First-principles data

* In4N3Sb (P3m1, no. 156): PBEsol (remark: doubtful: it includes the strain energy of another functional's geometry) ΔH_f 0.12 eV per atom
* YLuPBi (R3m, no. 160): PBE ΔH_f -1.18 eV per atom
* Sn3S2Se4 (C2/m), C2/m order with 44% unlike pairs: r2SCAN+rVV10 (remark: doubtful: it includes the strain energy of another functional's geometry) ΔH_f -0.47 eV per atom
* AgCr6Li2O12 (P-3, no. 147): PBE+U ΔH_f -2.09 eV per atom
* Ge2Ga2Se5 (P-3m1, no. 164): rev-vdW-DF2 ΔH_f -0.35 eV per atom
* Ni8CN (P4/mmm, no. 123): PBE (remark: doubtful: it includes the strain energy of another functional's geometry) ΔH_f 0.15 eV per atom
* Sb2CoFeO6 (R3, no. 146): PBEsol (remark: doubtful) ΔH_f -1.20 eV per atom
* Cd2SeTe (C2, no. 5): PBE+D3 ΔH_f -0.46 eV per atom
* ScKRb2F6 (I4/m, no. 87): SevenNet-l3i5 (machine-learned potential) ΔH_f -3.37 eV per atom
* H2CdSnO4 (Pm, no. 6): PBEsol ΔH_f -1.38 eV per atom
* Er2HoMn11C4 (Cmmm): PBE ΔH_f -0.07 eV per atom
* CdSnZnO3 (P4mm): PBE+D3(BJ) ΔH_f -1.06 eV per atom
* SnPb4Se5 (R-3m, no. 166): r²SCAN (remark: doubtful: it includes the strain energy of another functional's geometry) ΔH_f -0.62 eV per atom
* Au2O2Se (I4/mmm, no. 139): PBE+D3 ΔH_f 0.56 eV per atom
* Re7V3 (P3m1, no. 156): PBEsol ΔH_f 0.12 eV per atom
* LaAgOSe (P3m1): PBE ΔH_f -1.66 eV per atom
* WVC2 (P-6m2, no. 187): rSCAN (remark: doubtful: it includes the strain energy of another functional's geometry) ΔH_f -0.26 eV per atom
* Al5PAsSb3 (R3m, no. 160): r²SCAN (remark: doubtful: it includes the strain energy of another functional's geometry) ΔH_f -0.36 eV per atom
* NbTaC2 (P-6, no. 174): PET-OMAD-S (machine-learned potential) ΔH_f -0.16 eV per atom
* In2MgH8 (P-3m1, no. 164): r2SCAN+rVV10 (remark: doubtful: it includes the strain energy of another functional's geometry) ΔH_f 0.09 eV per atom
* Sn4Ag3Au2Co3 (P2/m, no. 10): PBE ΔH_f 0.12 eV per atom
* MoWSe4 (P-3m1, no. 164): PBE+D3(BJ) ΔH_f -0.62 eV per atom
* ZrHf2O6 (P-3m1, no. 164): SevenNet-0 (machine-learned potential) ΔH_f -3.44 eV per atom
* stannite SnZnCu2S4: LDA ΔH_f -0.60 eV per atom; vs measured: SnZnCu2S4 (I-4): formation enthalpy = -468 kJ/mol, or -0.606 eV per atom (at 298 K, by reaction calorimetry from simple sulphides)